Q: What does HSE give for the (100) Bi₂S₆O₂₁ surface in P1̄ (terminated by 2 O (out of SO₂), with O (out of SO), O, S (out of SO), S (out of SO₂) and 2 O beneath, from the bulk band edges)?
A: The CBM depth below vacuum is 3.7 eV.

Q: What does HSE give for the (101̄0) Tb₃WO₉B surface in P6₃ (O-terminated, with O and O beneath, from the bulk band edges) (remark: 4f levels left out)?
A: The CBM depth below vacuum is 3.9 eV.

Q: What does r²SCAN give for the (111̄) Ga₃ScN₄ surface in Cm (ScGaN₂-terminated, with Ga₂N₂ beneath, from the bulk band edges)?
A: The CBM depth below vacuum is 1.7 eV.

Q: What does r²SCAN+U give for the (210) cubic NiRbF₃ surface (terminated by 0.5 F (out of RbF), with NiF₁.₅ (out of NiF₂) and RbF beneath, from the bulk band edges)?
A: The CBM depth below vacuum is 2.8 eV.

Q: What does r²SCAN give for the (001) yavapaiite-type BaGeP₂O₈ surface (terminated by half a plane of Ba, with O beneath, from the bulk band edges)?
A: The CBM depth below vacuum is -1.2 eV.

Task: estimate the HSE result for the (130) Cu₃Er₂RbS₅ surface in Cmcm (Cu-terminated, with Rb beneath, from the bulk band edges) (remark: 4f levels left out).
Answer: CBM depth below vacuum 2.4 eV

Q: What does r²SCAN give for the (001) surface of BaAg2CuV2O8 in P-1 (ending in half a plane of Cu over O, O, Ag, O, V, O and Ba, from the bulk band edges)?
A: The CBM depth below vacuum is 4.7 eV.

Task: estimate the r²SCAN result for the (2-21) surface of Ca4HfN4 in P-1 (ending in Ca4HfN4 over Ca4HfN4, from the bulk band edges).
Answer: CBM depth below vacuum 1.1 eV

Task: estimate the r²SCAN+rVV10 result for the (010) C₁₄H₁₆N₂O₈Zn surface in P1̄ (terminated by half a plane of H, with 2 H and O beneath, from the bulk band edges).
Answer: CBM depth below vacuum 3.4 eV

Q: What does r²SCAN give for the (145̄0) GaSc₃O₆ surface in R3̄ (O-terminated, with Sc₃O₅ beneath, from the bulk band edges)?
A: The CBM depth below vacuum is 1.4 eV.

Q: What does r²SCAN give for the (210) surface of RbBa2(N3)5 in P2/c (ending in 3 N over 2 N, 3 N and RbBa2N3, from the bulk band edges)?
A: The CBM depth below vacuum is 1.7 eV.

Q: What does r²SCAN+rVV10 give for the (101̄) In₄P₆S₁₈ surface in P2₁/c (terminated by S (out of In₂P₂S₆), with PS₃ (out of InP₂S₆), InPS₃ (out of InP₂S₆), In₂P₂S₅ (out of In₂P₂S₆) and InP₂S₆ beneath, from the bulk band edges)?
A: The CBM depth below vacuum is 4.7 eV.

Q: What does HSE give for the (11-20) surface of Zn4TeSe3 in R3m (ending in Zn4TeSe3 over Zn4TeSe3, from the bulk band edges)?
A: The CBM depth below vacuum is 3.9 eV.

Q: What does r²SCAN give for the (110) VTmO₄ surface in I4₁/amd (terminated by 2 O, with TmV beneath, from the bulk band edges) (remark: 4f levels left out)?
A: The CBM depth below vacuum is 5.0 eV.

Q: What does HSE give for the (010) surface of Sn2OF2 in C2/m (ending in Sn over 2 F, from the bulk band edges)?
A: The CBM depth below vacuum is 2.7 eV.

Task: estimate the r²SCAN result for the (100) orthorhombic BaSi₂ surface (Ba-terminated, with Si, Ba and 3 Si beneath, from the bulk band edges).
Answer: CBM depth below vacuum 2.4 eV
Experiment gives BaSi2 (Pnma) an electron affinity of 3.2 eV (film).

Q: What does r²SCAN give for the (100) surface of AgInO(SO4) in C2/c (ending in O over O and AgInOS, from the bulk band edges)?
A: The CBM depth below vacuum is 4.2 eV.

Q: What does HSE give for the (110) ZnMgS₂ surface in Pna2₁ (ZnS-terminated, with ZnS beneath, from the bulk band edges)?
A: The CBM depth below vacuum is 3.2 eV.

Q: What does HSE give for the (001) ZnHgTe₂ surface in I4̄2d (terminated by Hg (out of HgZn), with 2 Te beneath, from the bulk band edges)?
A: The CBM depth below vacuum is 4.2 eV.

Q: What does HSE give for the (100) pre-perovskite TiPbO₃ surface in I4/m (terminated by Pb (out of PbO), with O, O, O (out of PbO) and PbTi beneath, from the bulk band edges)?
A: The CBM depth below vacuum is 2.1 eV.

Q: What does r²SCAN give for the (010) SnAu₃P₇ surface in P2₁/m (AuSnP-terminated, with Au beneath, from the bulk band edges)?
A: The CBM depth below vacuum is 4.2 eV.

Q: What does HSE give for the (001) InCuSiTe₄ surface in I4̄ (Si-terminated, with 2 Te beneath, from the bulk band edges)?
A: The CBM depth below vacuum is 3.9 eV.

Q: What does r²SCAN give for the (112̄0) HgMgO₂ surface in R3̄m (HgMgO2-terminated, with HgMgO2 beneath, from the bulk band edges)?
A: The CBM depth below vacuum is 3.4 eV.

Q: What does r²SCAN+rVV10 give for the (100) surface of Cd3Zn2TeSe4 in Imm2 (ending in Cd3Zn2TeSe4 over Cd3Zn2TeSe4, from the bulk band edges)?
A: The CBM depth below vacuum is 4.6 eV.